Computed values

With HSE06 hybrid DFT, we obtain for CrB-type YGe a mean density of states in a window of roughly ±0.2 eV centred on E_F of 0.392 states/eV per atom, an average electron speed at the Fermi level of 5.751 10⁵ m/s, a G_H of 60.77 GPa, a polycrystalline Young's modulus (Hill) of 147.0 GPa, a VRH Poisson's ratio of 0.210 and a polycrystalline longitudinal sound velocity of 5.285 km/s. Calculations on Hf₅Mn₄Co in P4/mmm, No. 123 with MACE-MPA-0 (machine-learned potential) yield a G_H of 78.31 GPa, a polycrystalline Young's modulus (Hill) of 196.3 GPa, a c11 of 254.0 GPa, a c12 of 78.40 GPa, a c13 of 73.71 GPa and a c33 of 236.3 GPa. With DFT-LDA, we obtain for Sn₄Se₃SC₄N₄F₄ in Pm, No. 6 (+1.5% isotropic strain within the (001) plane) a computed electronic band gap of 2.4 eV. With TPSS, we obtain for TiVIr₆ in P-6m2, No. 187 a mean density of states in a window of roughly ±0.2 eV centred on E_F of 0.577 states/eV per atom. Calculations on TiCo₂PdSi₅ in P3m1, No. 156 with PET-OMat-S (machine-learned potential) yield an enthalpy of formation of -0.5 eV atom⁻¹. Calculations on FeCo₃Au₃ in R3m, No. 160 with DFT (PBEsol) yield a net magnetization of 1.1 μB/atom. Calculations on FePdF₆ in R-3, No. 148 with r2SCAN meta-GGA yield a net magnetization of 0.5 μB/atom. With DFT (PBEsol), we obtain for Mo₂NiPt in Pmm2, No. 25 (at 4 GPa) a computed electronic band gap of 0.0 eV. Calculations on ScNbO4 in Cmmm with WC yield a computed smallest direct gap of 2.247 eV. In the lab, ScNbO4 (monoclinic wolframite-type, P2/c) shows a band gap of 4.8 eV (powder, UV-vis diffuse reflectance). Calculations on Bi₂Te₃O₁₀ in C2/c, No. 15 with r2SCAN meta-GGA (remark: doubtful) yield a direction-averaged hole mass m_h (harmonic mean) of 1.768 m0. With r2SCAN meta-GGA, we obtain for Ti₃Co₅Al₂ in P4/mmm, No. 123 (+2.4% isotropic strain within the (001) plane) (remark: doubtful) a net magnetization of 0.3 μB/atom. With PET-OMat-S (machine-learned potential), we obtain for TiPt₂Se₃Te₃ in P3m1, No. 156 (remark: doubtful: it includes the strain energy of another functional's geometry) an enthalpy of formation of -0.5 eV atom⁻¹. Calculations on KMg₄As₃ in R-3m, No. 166 (lattice parameters set to KMg₄Sb₃ values) with HSE06 hybrid DFT yield a nearest-neighbor distance averaged over all atoms of 2.820 angstrom and an avg. 1NN shell distance (As site) of 2.860 angstrom. With DFT (PBEsol), we obtain for BiNbO₄ in C2/c, No. 15 (+0.75% isotropic strain within the (010) plane) a computed electronic band gap of 2.5 eV. Experiment gives BiNbO4 (Pnna) an optical gap of 3.08 eV (at an unstated temperature, by diffuse reflectance, on a polycrystal). With DD-RSH-CAM, we obtain for CsSbTe₂ in R3m, No. 160 (shear strain of +1.2% between the [0001] and [11-20] directions) a computed electronic band gap of 1.1 eV. Calculations on ordered V₃Sn₀.₅Ge₀.₅ in Pm-3, No. 200 with r2SCAN meta-GGA yield a bulk elastic modulus of 184 GPa.